Simulation summary

tetragonal CuHg2GaS4 in I-4 by hybrid DFT (HSE06) => computed smallest valence-to-conduction band separation at the same k-point 0.98 eV, computed Eg^SOC 0.97 eV
monoclinic Ga4SnO8 in C2/m by hybrid DFT (HSE06) => computed smallest valence-to-conduction band separation at the same k-point 4.09 eV, computed Eg^SOC 4.05 eV
tetragonal ordered Mg0.5Zn0.5SnAs2 in I-4, (101) slab by DFT (r2SCAN) (remark: may be polar) => γ_surf 0.80 J/m2
cubic La31Cr in Pm-3m by DFT (r2SCAN) => formation energy per atom 0.02 eV per atom
cubic YB6 in Pm-3m, (100) slab, sites: 2 by RPA, on RPBE's structures => ΔE_ads of CO at the RPA level -2.15 eV
Dy2Sn2O7 in Fd-3m by DFT (r2SCAN) => compression modulus 190 GPa
Ho2TeSe2 in Immm by the study of doping limits (r2SCAN+rVV10, against HSE06's band edges) => n-type doping limit below the CBM -0.541 eV, VBM-referenced Fermi energy at the hole-doping limit 0.46 eV
monoclinic Cs8Cd7In8RuF48 in Cm by DFT (r2SCAN) (remark: the magnetic order is undecided) => highest magnetic moment on any atom 2.73 μ_B, saturation magnetization 0.04 T, energy change from FM to the most stable non-FM ordering 0.0 meV per magnetic atom
orthorhombic Y3GaO6 in Cmc21, (110) slab by DD-RSH-CAM, as a correction to r2SCAN => DD-RSH-CAM ionization potential 7.14 eV, DD-RSH-CAM electron affinity 0.29 eV
wurtzite ZnTe in P63mc by hybrid DFT (HSE06) => computed smallest valence-to-conduction band separation at the same k-point 2.33 eV [experiment: ZnTe (P63mc): band gap = 2.3 eV (nanostructure, micro-photoluminescence of single nanowires at room temperature)]
NiAs-type TiSb, (10-10) slab by DFT-PBEsol => work function φ 4.51 eV
PbZrO4 in P2/c by hybrid DFT (HSE06) => computed Eg 3.29 eV